DFT results

SevenNet-0 (machine-learned potential) gives Zr2CSn MAX phase ((0001) in-plane biaxial strain of +1.5%) an energy relative to the unstrained cell of 3.617 meV/atom and a mean in-plane stress, positive in tension of 2.062 GPa. HSE06@PBE predicts that Lu2CdS4 in Fd-3m has a theoretical smallest direct gap of 2.165 eV. In experiments on it, the band gap is 2.5 eV (powder, 300 K, optical).